| formula | space group | system | functional | remark | result | experiment |
|---|---|---|---|---|---|---|
| InCuSrS3 | Cmcm | - | AK13 | - | electron effective mass m* 0.51 m0 | - |
| SnAuCu | I4/mmm | +2% biaxial strain in the (001) plane | PBEsol | - | cell volume per atom 18.1 Å³ per atom | - |
| Al5InSbAs5 | P3m1 | - | PET-OMAD-S (machine-learned potential) | - | cell volume per atom 24.7 Å³ per atom | - |
| LiCa2AgP2 | P-6m2 | - | PBEsol | - | bulk modulus 62 GPa | - |
| ordered Mg0.5Cd0.5Te | Cm | - | HSE06 | - | cell volume per atom 34.5 Å³ per atom | - |
| BaCu3O4 | Pm-3n | - | SevenNet-l3i5 (machine-learned potential) | - | second-order elastic constant C11 126.3 GPa; second-order elastic constant C12 128.3 GPa; second-order elastic constant C44 26.03 GPa | - |
| NiCr3Ta2 | R-3m | - | PET-OMat-S (machine-learned potential) | - | second-order elastic constant C44 80.94 GPa; ν_H 0.337; longitudinal sound velocity v_l (polycrystalline) 5.236 km s⁻¹; polycrystalline shear wave velocity 2.594 km s⁻¹; Θ_D (elastic) 363.5 K | - |
| Ta2Pb3NaO9 | P-3m1 | - | PBEsol | - | wavenumber of the lowest-lying optical phonon at the Brillouin zone centre (negative if imaginary) -150.1 1/cm | - |
| Sc4AuAg2Al | R-3m | on the lattice of Sc4AuAg2In | PET-OMAD-S (machine-learned potential) | - | second-order elastic constant C44 28.58 GPa; ν_H 0.324; longitudinal sound velocity v_l (polycrystalline) 4.304 km s⁻¹; polycrystalline shear wave velocity 2.195 km s⁻¹; Θ_D (elastic) 270.9 K | - |
| brownmillerite Al2Ca2O5 | - | at 2 GPa | HSE06 | - | longest O bond length in the first coordination shell 1.886 Å; dilatation ΔV/V -1.224 % | - |
| Ag2CO3 | P2_1/m | +1% uniaxial strain along [001] | GW (G0W0 from HSE06) | - | theoretical minimum direct band gap 3.586 eV | - |
| Ti2Si2O7 | C2/m | +1.5% uniaxial strain along [010] | MACE-MPA-0 (machine-learned potential) | - | cell volume per atom 11.3 Å³ per atom | - |
| AlPtCoTi | Pmma | - | EAM (force field) | - | bulk modulus 165 GPa | - |
| B6NP4As | P3m1 | - | PBEsol | - | formation energy from the elements -0.23 eV/atom | - |
| Pd9Fe2Hf | P4/mmm | - | r2SCAN | - | N(E) within ~0.4 eV of E_F 0.613 states/eV per atom; spin polarisation near the Fermi level -29.14 %; max. atomic spin moment m_s 3.553 μB | - |
| InCuBa | C2/m | - | PBEsol | - | theoretical E_g 0.00 eV | - |
| Pd4La2GeSb3 | P-4m2 | - | revTPSS | doubtful | N(E) within ~0.2 eV of E_F 0.377 states/eV per atom | - |
| Au2ClF3 | C2 | C2 order with 38% unlike pairs | mBEEF | doubtful: it includes the strain energy of another functional's geometry | formation energy from the elements -0.78 eV/atom | - |
| TiZrSnBaO6 | P4mm | -2.25% biaxial strain in the (001) plane, other dimensions held | r2SCAN | - | energy difference ΔE with respect to the unstrained lattice 16.32 meV atom⁻¹; mean in-plane stress (negative in compression) -8.258 GPa | - |
| PdTiGe | P-62m | +2.4% uniaxial strain along [0001] | optB88-vdW | - | N(E) within ~0.2 eV of E_F 0.601 states/eV per atom | - |
| BP | P6_3/mmc | -1.5% biaxial strain in the (0001) plane | B1WC | - | theoretical minimum direct band gap 1.403 eV | BP (F-43m): smallest direct gap 4.25 eV (film, photo- and electroreflectance) |
| ordered Si2.5Sn1.5C | Cm | at 10 GPa | OFR2 | - | theoretical E_g 0.00 eV | - |
| BiLi | R-3m | - | r2SCAN | - | formation energy from the elements -0.37 eV/atom | - |
| ReO3-type ScF3 | - | - | PBEsol | - | wavenumber of the lowest-lying optical phonon at the Brillouin zone centre (negative if imaginary) 124.7 1/cm; one-third of the trace of the high-frequency dielectric tensor 2.254; mean long-wavelength refractive index 1.501; linear birefringence (e-ray index minus o-ray index) 0.000 | refractive index 1.401 (at 589 nm) |